Calculated properties

[DFT-PBEsol] rhombohedral PbSrSSe [R3m]: elastic Debye temperature θ_D = 240.7 K
[B1WC] trigonal copper aluminum fluoride (CuAlF6) [P-3] (remark: doubtful): maximum atom-resolved spin moment = 1.153 μB
[SevenNet-l3i5+D3(BJ) (machine-learned potential)] delafossite CuScO2 [R-3m]: formation energy per atom = -2.38 eV atom⁻¹
[DFT-PBEsol] hexagonal V-Co compound VCo3 [P6_3/mmc], -3% biaxial (10-10) strain at constant perpendicular cell length: DOS within ~0.4 eV of E_F = 0.912 states/eV per atom, strain-induced change in total energy = 43.13 meV per atom, mean in-plane stress (negative in compression) = -23.93 GPa
[HSE03] tetragonal barium gallium aluminum germanide (Ba2Ga3Al4Ge) [P-4m2], +4.5% biaxial (001) strain at constant perpendicular cell length: DOS within ~0.2 eV of E_F = 0.249 states/eV per atom, strain-induced change in total energy = 33.25 meV per atom, mean in-plane stress (negative in compression) = 4.605 GPa
[PET-OMat-S (machine-learned potential)] trigonal Co-Cu-In compound Co2Cu3In5 [P3m1]: formation energy per atom = 0.25 eV atom⁻¹
[DFT-PBEsol] AgAu2Fe4 [Cmmm]: computed band gap = 0.00 eV
[PET-OMat-S (machine-learned potential)] orthorhombic Mg-Ir-Sn compound MgIrSn2 [Cmcm], +3% [001] uniaxial strain: average volume per atom = 21.1 Å³ per atom
[DFT-HSE06] orthorhombic ZnMgCd4Se4Te2 [Pmm2], pressurized to 3 GPa: unit-cell parameter a = 4.286 Å, lattice parameter b = 4.306 Å, c-axis length = 18.21 Å, D_calc = 5.488 g/cc, average nearest-neighbour interatomic distance = 2.590 Å, ⟨d⟩ from the Zn site to its 4 NNs = 2.547 Å
[rev-vdW-DF2] orthorhombic copper molybdenum selenide (Cu2MoSe4) [Aem2] (remark: doubtful: it relaxed to a cell whose proportions differ from the given one's by over 8%): average volume per atom = 21.9 Å³ per atom
[DFT (LDA)] tetragonal V-Fe compound V2Fe [I4/mmm]: DOS within ~0.2 eV of E_F = 1.096 states/eV per atom, mean magnitude of the group velocity on the Fermi surface = 2.717 10⁵ m/s, spin polarisation near the Fermi level = 12.48 %, maximum atom-resolved spin moment = 0.169 μB
[DFT-HSE06] ScTiNi4Al2 [P-6m2]: formation energy per atom = -0.59 eV atom⁻¹
[DFT-PBEsol] YAlB2O6 [R-3]: bulk modulus B = 177 GPa
[BEEF-vdW] orthorhombic vanadium cobalt nickel silicide (V4CoNi3Si4) [Pmm2]: DOS within ~0.4 eV of E_F = 0.682 states/eV per atom
[SCAN] orthorhombic potassium tin arsenide (K2SnAs2) [Ibam]: computed band gap = 1.21 eV
[DFT-PBEsol] tetragonal palladium tin phosphide (Pd5SnP) [P4/mmm]: DOS within ~0.2 eV of E_F = 0.447 states/eV per atom, VRH shear modulus G = 52.18 GPa, VRH Young's modulus = 143.0 GPa, elastic constant C11 = 246.1 GPa, elastic constant C12 = 179.9 GPa, elastic constant C13 = 136.3 GPa
[PET-OMat-S (machine-learned potential)] monoclinic V-Co-Pd compound VCo3Pd2 [C2/m]: lowest zone-centre optic mode frequency (negative when imaginary) = 115.0 1/cm
[DFT-r2SCAN] LuVF6 [Fm-3m]: unit-cell parameter a = 8.138 Å, D_calc = 4.189 g/cc, average nearest-neighbour interatomic distance = 1.960 Å
[DFT-HSE06] orthorhombic zirconium titanium selenide (Zr3TiSe8) [Cmmm], -1.5% [010] uniaxial strain: unit-cell parameter a = 8.957 Å, lattice parameter b = 8.896 Å, c-axis length = 7.608 Å, D_calc = 5.223 g/cc, average nearest-neighbour interatomic distance = 2.570 Å, smallest first-neighbour distance of titanium = 2.504 Å
[DFT-HSE06] monoclinic NiGeF4 [C2/c], pressurized to 3 GPa: computed band gap = 4.59 eV
[DFT-PBEsol] cubic Ta-Co compound TaCo2 [Fd-3m], pressurized to 6 GPa: computed band gap = 0.00 eV
[PBE0-1/3] Ca2BiGaS5 [Cmc21], at 6 GPa: computed lowest direct band-gap energy E_dir = 3.944 eV
[PET-OMAD-S (machine-learned potential)] MnAl6 [Cmcm], -1.5% uniaxial strain along [001]: average volume per atom = 14.9 Å³ per atom
[r2SCAN-L] hexagonal Sc4ZnC2Pb [P-6m2]: average volume per atom = 18.0 Å³ per atom
[HSE06+BSE] monoclinic lithium orthoniobate [P2/c]: ground-state direct-exciton binding energy = 1.382 eV, optical gap (lowest bright exciton) = 4.496 eV, n(589 nm) with excitonic effects = 2.027
[r2SCAN+D3(BJ)] C7H5N [Pc]: average volume per atom = 10.1 Å³ per atom; vs expt.: volume 10.72 Å³/atom (135 K, diffraction)
[DFT-r2SCAN] hexagonal Zr-Ni compound ZrNi7 [P-6m2]: formation energy per atom = -0.10 eV atom⁻¹
[rev-vdW-DF2] MoV3S4Se4 [P3m1]: computed band gap = 0.00 eV
[HSE12s] tetragonal Ag-Tl compound AgTl5 [I4/mcm] (remark: without LO-TO splitting): highest Γ-point phonon frequency = 93 1/cm
[DFT-PBEsol] Ta4AlGe [I422]: formation energy per atom = -0.27 eV atom⁻¹
[DFT-r2SCAN] monoclinic Mo-W-Al compound Mo4WAl [C2/m], +2% biaxial (001) strain at constant perpendicular cell length: average nearest-neighbour interatomic distance = 2.716 Å, smallest first-neighbour distance of molybdenum = 2.685 Å, maximum distance from Mo to its first-shell neighbors = 3.279 Å
[MACE-MPA-0 (machine-learned potential)] Hf3Nb4N7 [C2/m] (remark: without LO-TO splitting): highest Γ-point phonon frequency = 588 1/cm